## HfSn2S2Se4 (P3m1)
DFT-LDA results
volume per atom: 23.5 Å³ per atom

## B27-titanium monoboride
optB88-vdW results
volume per atom: 10.7 Å³ per atom
experiment: volume 10.67 Å³/atom (diffraction)

## MnAl6Ge2 (P-62m)
HSE06 hybrid DFT results
volume per atom: 15.8 Å³ per atom

## silicon(IV) oxide (P2_1/c), biaxial ε∥ = -1%, (001) plane
non-SCC DFTB (tight binding) results
volume per atom: 15.0 Å³ per atom
experiment: unstrained SiO2 (P3221): volume 12.55 Å³/atom (diffraction)

## Na5NpO6 (C2/m), +1.5% biaxial strain in the (100) plane
PBEsol+D3(BJ)+SOC results
volume per atom: 12.5 Å³ per atom
experiment: unstrained Na5NpO6 (C2/m): volume 13.07 Å³/atom (298 K, diffraction)

## AgCd2GaSe4 (Cm), +1% biaxial strain in the (010) plane
DFT (PBEsol) results
volume per atom: 26.5 Å³ per atom

## V5AuC2 (Immm)
PET-MAD-S 1.6 (machine-learned potential) results
volume per atom: 11.6 Å³ per atom

## UCuAs2 (P4/nmm), biaxial ε∥ = +0.5%, (001) plane
MACE-MPA-0 (machine-learned potential) results
volume per atom: 18.8 Å³ per atom

## HfZr6In (Cmmm), atomic ordering with Cmmm symmetry
r2SCAN meta-GGA results
volume per atom: 22.9 Å³ per atom

## hexagonal chromium heminitride
r2SCAN meta-GGA results
volume per atom: 9.6 Å³ per atom
experiment: volume 9.97 Å³/atom (diffraction)

## Rb2AgCoCl6 (P-3m1)
PET-OMat-S (machine-learned potential) results
volume per atom: 29.2 Å³ per atom

## TiPtGa (P6_3/mmc)
DFT-LDA results
volume per atom: 14.6 Å³ per atom